DFT results

GaSe, two-dimensional crystal, strained -1% along both in-plane axes; LDA; ionization potential 6.09 eV
trigonal WSSe (P-3m1); PBE+D3(BJ); lattice constant a 3.214 Å; lattice constant c 12.46 Å; density 8.787 g/cm³; mean distance to the nearest neighbour 2.452 Å; shortest distance from S to its first shell of neighbours 2.413 Å; longest distance from S to its first shell of neighbours 2.413 Å
cubic ordered Si0.25Ge0.75C (P-43m), -1.5% (111) biaxial strain; LDA; volume 11.0 Å³ per atom
MgZn2O3 (I-4m2); MACE-MPA-0 (machine-learned potential); energy of formation -1.96 eV per atom
tetragonal Rb2HgF4 (I4/mmm); LDA; calculated band gap 1.75 eV
β-Si3N4, +2.25% (0001) biaxial strain; PET-OMat-S (machine-learned potential); volume 11.0 Å³ per atom [experimental value: unstrained Si3N4 (P63/m): volume 10.39 Å³/atom (200 K, diffraction)]
orthorhombic ScVH2 (Pmmm); PBEsol; volume 10.1 Å³ per atom
GaIn2As2Sb (P3m1); LDA; volume 27.7 Å³ per atom
cubic Si4GeC3 (P-43m); PET-MAD-S 1.6 (machine-learned potential); volume 12.5 Å³ per atom
NiHf2 (Fm-3m); MACE-MPA-0 (machine-learned potential) (remark: without LO-TO splitting); top optical phonon 107 cm⁻¹
monoclinic Ta2NbAsO10 (Pm), under 5 GPa; PBE; longest distance from Nb to its first shell of neighbours 2.236 Å; change in volume -2.983 %
monoclinic ZrTi2FeNi2 (P2_1/m), +1% (001) biaxial strain; PBEsol; density of states within about 0.4 eV of the Fermi level 0.781 states/eV per atom; energy relative to the unstrained cell 1.867 meV/atom; mean in-plane stress, positive in tension 2.169 GPa
orthorhombic InBAsSb (Pmm2); LDA (remark: doubtful: it includes the strain energy of another functional's geometry); energy of formation 0.31 eV per atom
tetragonal Sc2Li2Sn (P4/mbm); PET-OMat-S (machine-learned potential) (remark: without LO-TO splitting); top optical phonon 465 cm⁻¹
Cu3Au-type TiZn3; r2SCAN; density of states within about 0.2 eV of the Fermi level 0.749 states/eV per atom; mean Fermi velocity 3.851 10⁵ m/s; shear modulus (Hill average) 47.67 GPa; Young's modulus (Hill average) 125.4 GPa; elastic constant C11 139.1 GPa; elastic constant C12 99.93 GPa
TaNbO5 (Cmcm); PET-OMat-S (machine-learned potential); volume 19.5 Å³ per atom
orthorhombic PdPb2Zn (Pmm2); PBEsol; density 10.80 g/cm³; mean distance to the nearest neighbour 2.741 Å; lattice constant a 3.477 Å; lattice constant b 4.240 Å; lattice constant c 6.116 Å; mean distance from the Pb site to its 12 nearest neighbours 3.295 Å
orthorhombic CaF2 (Pmc2_1); r2SCAN (remark: doubtful: it includes the strain energy of another functional's geometry); energy of formation -4.05 eV per atom [experimental value: CaF2 (Fm-3m): formation enthalpy -1225.9 kJ/mol (298 K)]
tetragonal BaSrRuTiO6 (P4_2/mmc); PBE; volume 12.6 Å³ per atom
NiAg3 (I4/mmm); EAM (force field) (remark: without LO-TO splitting); top optical phonon 193 cm⁻¹
tetragonal ordered Pt3Ga0.5Al0.5 (P4/mmm), under 1.5 GPa; PBEsol; volume 14.5 Å³ per atom
hexagonal TiSiC2 (P6_3mc), in the unit cell of HfSiC2; PBEsol; bulk modulus 115 GPa
AuInCl4 (R-3m); LDA (remark: doubtful); density of states within about 0.4 eV of the Fermi level 0.934 states/eV per atom
tetragonal HfCoNiSi2 (I-4m2), +2.4% (110) biaxial strain; PET-OMat-S (machine-learned potential); volume 13.9 Å³ per atom